Na2UBr6 (P-3m1): theory against experiment

Volume. Calculations give 33.1 Å³/atom with r2SCAN+U. In the lab it is 33.07 Å³/atom (diffraction).